DFT results

With SevenNet-0 (machine-learned potential), we obtain for HfVMnOs (F-43m) a G_VRH of 22.26 GPa, a VRH Young's modulus of 63.99 GPa, an elastic stiffness constant C11 of 207.4 GPa, an elastic stiffness constant C12 of 151.7 GPa, an elastic stiffness constant C44 of 19.14 GPa and a Poisson's ratio (Hill) of 0.437.

Calculations on MoReSe3Te (P3m1) (at 6 GPa) with DFT-PBEsol yield a net spin moment of 0.06 Bohr magnetons per atom.

Calculations on Cs2AlGaS4 (C2) (+1.2% biaxial strain in the (001) plane) with DFT-r2SCAN (remark: doubtful) yield a hole effective mass (harmonic mean over directions) of 2.636 m₀.

With PBE+D3(BJ), we obtain for PdTa2S2Se4 (C2/m) an enthalpy of formation of -0.76 eV atom⁻¹.

Calculations on wurtzite AlN (P63mc) with r2SCAN+D3(BJ) yield a calculated min. direct gap of 4.963 eV. In the lab, it shows a band gap of 6.2 eV (adamantine, 300 K).

Calculations on titanium orthosilicate (TiSiO4) (C222_1) with r2SCAN+rVV10 yield a calculated VBM–CBM gap of 4.22 eV.

Calculations on fcc palladium (+1% uniaxial strain along [111]) with DFT-r2SCAN yield an average volume per atom of 15.0 Å³ per atom. As measured, unstrained Pd (Fm-3m) has a volume of 14.75 Å³/atom (diffraction).

With DFT-r2SCAN, we obtain for MoNbN2 (P3m1) (at 10 GPa) an electronic density of states near the Fermi level (within about 0.4 eV) of 0.541 states/eV per atom.

Calculations on Sr3HfTi2O9 (P4/mmm) with r2SCAN+rVV10 (remark: doubtful) yield a hole effective mass (harmonic mean over directions) of 1.267 m₀.

Calculations on wurtzite magnesium telluride (+2% uniaxial strain along [1-100]) with r2SCAN+rVV10 yield a hole effective mass (harmonic mean over directions) of 0.503 m₀, a strain-induced change in total energy of 1.516 meV per atom and a uniaxial stress (+ tensile, − compressive) of 0.745 GPa.

With r2SCAN+rVV10, we obtain for TaNb2P3 (C2/m) an electronic density of states near the Fermi level (within about 0.4 eV) of 0.568 states/eV per atom.

Calculations on NaBeSb (P6_3/mmc) with HSE06@PBE yield a calculated min. direct gap of 2.142 eV.

Calculations on barium hexaboride (BaB6) (Pm-3m) (-1.2% biaxial strain in the (110) plane) with DFT-PBEsol yield a lowest optical phonon frequency at Γ (imaginary shown as negative) of 182.9 cm⁻¹.

Calculations on titanium dioxide (TiO2) (Fd-3m) (-2.25% biaxial strain in the (110) plane) with DFT-PBE (remark: doubtful) yield a hole effective mass (harmonic mean over directions) of 1.224 m₀. In the lab, unstrained TiO2 (anatase, I41/amd) shows a hole mass of 0.8 m_e (298 K).

Calculations on HfPtSi2 (Pmc21) (-3.6% biaxial strain in the (010) plane) with DFT-PBEsol yield a calculated VBM–CBM gap of 0.00 eV.

Calculations on ordered Hf0.5Zr0.5O2 (P-4m2) (+0.8% biaxial strain in the (001) plane) with DFT-PBEsol yield a unit cell dimension a of 3.598 angstrom, a lattice constant c of 5.138 angstrom, a D_calc of 8.333 g/cm³, an average nearest-neighbour interatomic distance of 2.075 angstrom, a shortest Zr–neighbor distance in the first coordination shell of 2.080 angstrom and a maximum first-shell Zr–neighbour separation r_max of 2.080 angstrom.

Calculations on EuAuIn (Pnma) with PBE+U yield a unit cell dimension a of 7.701 angstrom, a b lattice parameter of 4.761 angstrom and a lattice constant c of 8.661 angstrom. In the lab, it shows a = 7.552, b = 4.722, c = 8.423 Å (single crystal, single-crystal X-ray diffraction, on the paper's own axes).

With DFT-r2SCAN, we obtain for CoPtNi2Si4 (Pm) (+1.2% biaxial strain in the (001) plane) a unit cell dimension a of 5.242 angstrom, a b lattice parameter of 3.408 angstrom, a lattice constant c of 5.726 angstrom, a D_calc of 7.852 g/cm³, an average nearest-neighbour interatomic distance of 2.302 angstrom and a shortest Co–neighbor distance in the first coordination shell of 2.289 angstrom.

Calculations on germanium carbide (GeC) (Pm) (+2% uniaxial strain along [100], other dimensions held) with DFT-r2SCAN yield an average nearest-neighbour interatomic distance of 1.803 angstrom, a shortest C–neighbor distance in the first coordination shell of 1.497 angstrom and a maximum first-shell C–neighbour separation r_max of 1.994 angstrom.

Calculations on chromium diselenide (CrSe2) (Pa-3) with rev-vdW-DF2 yield an average volume per atom of 18.4 Å³ per atom.

With DFT-r2SCAN, we obtain for Ge6SeTe5 (Cm) a hole effective mass (harmonic mean over directions) of 0.212 m₀.

Calculations on baddeleyite-type hafnium oxide (-1.5% biaxial strain in the (010) plane) with DFT-PBE yield a maximum first-shell O–neighbour separation r_max of 2.253 angstrom and an ε_⊥ (normal to the (010) plane) of 1.182 %.

Calculations on Zr4S3Se4Te (Cm) with r2SCAN+D3(BJ) yield a D_calc of 4.967 g/cm³, an average nearest-neighbour interatomic distance of 2.632 angstrom, a unit cell dimension a of 26.70 angstrom, a b lattice parameter of 3.670 angstrom, a lattice constant c of 6.354 angstrom and a cell angle beta (conventional cell) of 103.7 deg.

Calculations on In2GaNAs2 (P3m1) with MACE-MPA-0 (machine-learned potential) yield a lowest optical phonon frequency at Γ (imaginary shown as negative) of 41.89 cm⁻¹.

Calculations on SrSc2HfO6 (Imm2) with DFT-PBEsol yield an average volume per atom of 12.5 Å³ per atom.

With PBEsol+U, we obtain for zinc-blende ZnO a bulk modulus B of 152 GPa. Experimentally, ZnO (wurtzite, P63mc) has a bulk modulus of 143 GPa.

With PET-MAD-S 1.6 (machine-learned potential), we obtain for TaWMo3P5 (P3m1) (-1.6% biaxial strain in the (10-10) plane) a strain-induced change in total energy of 10.07 meV per atom and an average in-plane stress (tensile positive) of -7.056 GPa.

Calculations on ordered TlCl0.5I0.5 (Amm2) (-1.5% uniaxial strain along [100]) with DFT-HSE06 yield a calculated VBM–CBM gap of 2.22 eV.

With DFT-PBEsol, we obtain for Cu2CdTiTe4 (I-42m) (remark: doubtful: the gap is so narrow that the bands may be inverted) a m_e* of 0.71 m₀.

With rev-vdW-DF2, we obtain for Ge8S2Se5Te (Pm) (-2% uniaxial strain along [100]) a unit cell dimension a of 8.582 angstrom, a b lattice parameter of 3.924 angstrom, a lattice constant c of 11.13 angstrom, a D_calc of 5.174 g/cm³, an average nearest-neighbour interatomic distance of 2.550 angstrom and a shortest Te–neighbor distance in the first coordination shell of 2.765 angstrom.

With HSE06@PBE, we obtain for zinc-blende AlAs (F-43m) (-1% uniaxial strain along [111]) a calculated min. direct gap of 2.520 eV. Experiment gives unstrained AlAs (zincblende, F-43m) a smallest direct gap of 2.95 eV (300 K).

With DFT-PBEsol, we obtain for HfWO5 (I4mm) (remark: doubtful) a hole effective mass (harmonic mean over directions) of 1.547 m₀.